Mg2Ag3PdAl4 in No. 1 (uniaxial strain ∥ [100]: +1.6%) was studied in rMS-RPBEl, where its density of states within about 0.2 eV of the Fermi level equals 0.283 states/eV per atom. Within WC, PbHfO3 in No. 38 (at the lattice parameters of PbTiO3) is found to have a hole mass (harmonic mean over directions) of 0.437 m_e. anosovite-type Ta3N5 was studied in PBEsol, where its mean electron mass equals 0.38 electron masses. Within HSE06, Mo3Co4Sn2 in No. 164 (shear strain of +2.25% between the [1-100] and [0001] directions) is found to have a density of states within about 0.2 eV of the Fermi level of 0.380 states/eV per atom, a spin polarisation near the Fermi level of 32.61 %, a largest spin moment on one atom of 1.857 μB, an energy relative to the unstrained cell of 1.767 meV/atom and a shear stress of 1.738 GPa. La2PdNiSb2 in P-6m2 was studied in r2SCAN, where its energy of formation equals -1.11 eV per atom. Within SCAN, In2SeS in No. 8 (remark: doubtful: it includes the strain energy of another functional's geometry) is found to have an energy of formation of -0.65 eV per atom. Within rVV10, C4N5Te3 in No. 2 is found to have a density of states within about 0.4 eV of the Fermi level of 0.205 states/eV per atom. Au2CuIn in No. 139 was studied in r2SCAN, where its lattice constant a equals 4.227 Å, its lattice constant c equals 7.599 Å, its density equals 14.00 g/cm³ and its mean distance to the nearest neighbour equals 2.842 Å. Within CHGNet 0.3.0 (machine-learned potential), TiCo4Ni3 in I4/mmm (at 9 GPa) is found to have a volume of 10.8 Å³ per atom. Within GLLB-SC, KNbO3 in No. 99 ((110) plane strained biaxially by +1%) (remark: doubtful) is found to have a mean electron mass of 0.56 electron masses. Within PET-OMat-S (machine-learned potential), Sr2UMgO6 in No. 225 is found to have a bulk modulus of 110 GPa. Within LDA, LiAg2PS4 in No. 121 is found to have a calculated smallest direct gap of 1.672 eV. Within PBEsol, Ba3Y4O9 in R3 (+2.4% biaxial strain in the (0001) plane) is found to have a volume of 17.3 Å³ per atom. Within BEEF-vdW, Fe4Co3PdB4 in No. 38 (shear strain of +1.8% between the [100] and [010] directions) is found to have a net moment of 0.87 μB per atom. CaH2Te2 in No. 164 was studied in LDA (remark: doubtful), where its mean electron mass equals 0.43 electron masses. Within MACE-MPA-0 (machine-learned potential), WGe in No. 129 is found to have a volume of 15.3 Å³ per atom. Sc2Se2Te in Immm (+1% biaxial strain in the (001) plane) was studied in PBEsol (remark: doubtful), where its mean electron mass equals 0.43 electron masses. Rb2PbF2I4 in No. 139 (at the lattice parameters of Cs2PbF2I4) was studied in r2SCAN (remark: doubtful), where its hole mass (harmonic mean over directions) equals 0.867 m_e. Within r2SCAN+D3(BJ), C10H12P2 in No. 2 is found to have an energy of formation of -0.04 eV per atom. Within HSE06, Ag4InGaAl2S8 in No. 38 is found to have an energy of formation of -0.71 eV per atom. Pt6InAl in No. 123 was studied in PBEsol, where its density of states within about 0.2 eV of the Fermi level equals 0.714 states/eV per atom, its shear modulus (Hill average) equals 82.70 GPa, its Young's modulus (Hill average) equals 222.5 GPa, its elastic constant C11 equals 315.1 GPa, its elastic constant C12 equals 209.6 GPa and its elastic constant C13 equals 196.7 GPa. Within PBEsol, Ca3SiO in No. 74 ((010) plane strained biaxially by -1.5%) is found to have an energy relative to the unstrained cell of 4.475 meV/atom and a mean in-plane stress, positive in tension of -2.439 GPa. Within PBEsol, AlGa in No. 166 (-1.5% biaxial strain parallel to (0001), zero out-of-plane strain) (remark: without LO-TO splitting) is found to have a top optical phonon of 272 cm⁻¹. Within r2SCAN, Ta2VFe3 in No. 166 (parallel magnetic moments) is found to have a net moment of 0.91 μB per atom. C2H8CaN2O4Te2 in No. 14 (at 8 gigapascals) was studied in r2SCAN+rVV10, where its volume equals 10.5 Å³ per atom. Within r2SCAN, B20 CoGe in P213 (-3.6% biaxial strain in the (001) plane) is found to have a volume of 11.6 Å³ per atom. Sc4SnC2Se in No. 187 was studied in PBEsol, where its energy of formation equals -1.00 eV per atom. Hf4Ta4Ti7Mn in No. 215 was studied in HSE06 (remark: doubtful: it includes the strain energy of another functional's geometry), where its energy of formation equals 0.24 eV per atom. Within r2SCAN, CsRbPdSi2 in No. 156 is found to have a calculated band gap of 0.61 eV. As measured, unstrained C (R-3m) has a volume of 8.74 Å³/atom (diffraction). rhombohedral graphite (C) (uniaxial strain ∥ [1-100]: +2.4%) was studied in r2SCAN+rVV10, where its volume equals 8.9 Å³ per atom. Within HSE06, Pb3SnSeTe2S in No. 25 (+1.6% biaxial strain parallel to (001), zero out-of-plane strain) is found to have a calculated smallest direct gap of 0.570 eV, an energy relative to the unstrained cell of 4.876 meV/atom and a mean in-plane stress, positive in tension of 1.553 GPa. BaLaMn2S5 in No. 123 ((001) plane strained biaxially by +1.5%) was studied in PBEsol, where its net moment equals 0.96 μB per atom.